First-principles data

Within GGA-PBEsol, GaAlO3 (R-3) is found to have a total-energy difference E − E(ordered R3c) of 12.13 meV/atom.

rock-salt VN (Fm-3m) was studied in AM05, where its bulk modulus B equals 338 GPa. As measured, VN (Fm-3m) has a bulk modulus of 268 GPa (single crystal, film, Voigt-Reuss-Hill average of measured single-crystal elastic constants).

trigonal InAlP₂ (P3m1) was studied in GW (G₀W₀@PBE), where its computed electronic band gap equals 2.15 eV. Measurements on Al0.5In0.5P (alloy, F-43m) find a smallest direct gap of 2.69 eV (film, 5 K).

rhombohedral Zn₃InGaO₆ (R3m) was studied in GGA-PBEsol, where its formation energy per atom equals -1.65 eV/atom.

Within PET-OMat-S (machine-learned potential), monoclinic Ti₂InCN₂ (Cm) (remark: without LO-TO splitting) is found to have a highest optical phonon frequency at Γ of 653 cm-1.

tetragonal MgHgI₄ (P4̄m2) was studied in PBE+D3(BJ) (remark: without LO-TO splitting), where its highest optical phonon frequency at Γ equals 300 cm-1.

tetragonal LaYGa₂O₆ (P4/mmm) was studied in GGA-PBEsol, where its lattice constant a equals 5.418 Å, its c equals 3.823 Å, its density equals 6.855 g/cm3 and its average nearest-neighbor distance equals 2.070 Å.

tetragonal Ga₂AlSb₃ (I4̄m2) was studied in GGA-PBEsol (remark: without LO-TO splitting), where its highest optical phonon frequency at Γ equals 327 cm-1.